Simulation summary

## Ag2Se3STa2O14 (Pm)
HSE06+D3 results
cell volume per atom: 14.3 A^3/atom

## V3Ru4Zn (R-3m)
PET-OMat-S (machine-learned potential) results
cell volume per atom: 13.6 A^3/atom

## ZnSc3N (R-3c)
GGA-PBEsol results
cell volume per atom: 16.3 A^3/atom

## AlSr2Te4 (P21/m)
r²SCAN results
cell volume per atom: 34.2 A^3/atom

## Ga2PtZr (Pnma)
r²SCAN results
cell volume per atom: 16.7 A^3/atom

## Cu2La2AsP (C2/m)
r²SCAN results
cell volume per atom: 20.7 A^3/atom

## Hf4Nb3C7 (C2/m)
r²SCAN results
cell volume per atom: 11.9 A^3/atom

## Ga2Mg3Bi3 (Fmmm)
r²SCAN results
cell volume per atom: 24.8 A^3/atom

## Sn3PtRu2Mg3 (P-62m)
SevenNet-0 (machine-learned potential) results
cell volume per atom: 18.0 A^3/atom

## Cd4SSe2Te (Amm2)
r²SCAN results
cell volume per atom: 29.5 A^3/atom

## LaO3 (Cmcm)
GGA-PBEsol results
cell volume per atom: 13.1 A^3/atom

## TiV5 (Cmmm)
MEAM (force field) results
cell volume per atom: 14.4 A^3/atom

## AlV2Ti3 (Cmmm)
HSE results
remark: doubtful: it relaxed to a cell whose proportions differ from the given one's by over 8%
cell volume per atom: 15.5 A^3/atom

## Pd5Cu2 (C2/m)
r²SCAN results
cell volume per atom: 14.1 A^3/atom

## MgCdSSe (Cm)
r²SCAN+D4 results
cell volume per atom: 25.5 A^3/atom

## AgCuGa2Se4 (I-4)
SevenNet-0 (machine-learned potential) results
cell volume per atom: 24.2 A^3/atom

## CuAg2Mg (Fm-3m)
GGA-PBEsol results
cell volume per atom: 15.6 A^3/atom

## Bi3Sc9CN2 (P-3m1)
HSEsol results
cell volume per atom: 17.8 A^3/atom

## GaIn4Ti5 (P4/mmm)
r²SCAN results
cell volume per atom: 18.2 A^3/atom

## NbZr5B4C (C2/m)
MACE-MPA-0 (machine-learned potential) results
cell volume per atom: 15.1 A^3/atom

## Sc5PBi2As2 (Imm2)
r²SCAN results
cell volume per atom: 22.8 A^3/atom

## RhIr3Y2 (R-3m)
HSE results
cell volume per atom: 17.6 A^3/atom

## BiInMg2 (Pmmn)
GGA-PBEsol results
cell volume per atom: 24.7 A^3/atom

## Al5InSb2As4 (Pm)
r²SCAN results
cell volume per atom: 25.9 A^3/atom

## Yb2H2BrCl (P4mm)
r²SCAN results
cell volume per atom: 17.9 A^3/atom

## NaLiZnSe2 (C2/m)
r²SCAN+D3(BJ)-ATM results
cell volume per atom: 21.6 A^3/atom

## Sn2Au3RuEr2 (P-4m2)
HSE results
remark: doubtful
cell volume per atom: 20.5 A^3/atom

## Ga4Se3S (Cm)
r²SCAN+D3(BJ) results
cell volume per atom: 23.7 A^3/atom

## Mg4ZnS4Se (Cm)
MACE-MPA-0 (machine-learned potential) results
cell volume per atom: 23.4 A^3/atom

## Cu3SbTeSe3 (Cm)
GGA-PBEsol results
cell volume per atom: 23.4 A^3/atom

## Bi2CdSr2 (Cmc21)
MACE-MPA-0 (machine-learned potential) results
cell volume per atom: 35.3 A^3/atom

## UO2Cl2 (R-3m)
rVV10 results
cell volume per atom: 19.8 A^3/atom
measured: UO2Cl2 (Pnma): volume 20.99 Å³/atom (diffraction)